DFT results

When NiAs-type aluminum monophosphide (P63/mmc, hexagonal) is calculated with HSE06, the volume is 16 Å³ per atom.
When Sn3Si5 (P-43m) is calculated with r2SCAN, the volume is 25 Å³ per atom.
We ran PBEsol on orthorhombic TiW3C4 (Cmm2, orthorhombic) and found that its volume is 10 Å³ per atom.
We ran PBEsol on Pb6S2Te3Se (Cm) and found that its volume is 30 Å³ per atom.
We ran rSCAN on tetragonal AlBN2 (P-4m2, tetragonal) (ε_biax = +1% in the (001) plane) and found that its volume is 8 Å³ per atom.
We ran AM05 on rhombohedral ordered PbS0.4Se0.4Te0.2 (R3m, rhombohedral) (ε_[0001] = -1%, uniaxial) and found that its volume is 28 Å³ per atom.
When antiperovskite Sc3InN (Pm-3m) (-3.6% uniaxial strain along [110]) is calculated with OFR2, the volume is 17 Å³ per atom. Experimentally, unstrained Sc3InN (Pm-3m) has a volume of 17.60 Å³/atom (diffraction).
When L12 lanthanum tristannide (Pm-3m, cubic) is calculated with HISS, the volume is 27 Å³ per atom. Experimentally, LaSn3 (Pm-3m) has a volume of 27.34 Å³/atom (diffraction).
We ran MS-PBEl on tetragonal Al2Rh3Nb (P4/mmm, tetragonal) and found that its volume is 14 Å³ per atom.
When orthorhombic Si2CGe (Fmm2, orthorhombic) (ε_[001] = -1.6%, uniaxial) is calculated with MACE-MPA-0 (machine-learned potential), the volume is 16 Å³ per atom.
When tetragonal GaCu2Sc (P4/mmm, tetragonal) is calculated with PET-OMAD-S (machine-learned potential), the volume is 15 Å³ per atom. In the lab, GaCu2Sc (Fm-3m) shows a volume of 14.59 Å³/atom (diffraction).
When Sr2Li3Al4Si (P-4m2) is calculated with PBEsol, the volume is 21 Å³ per atom.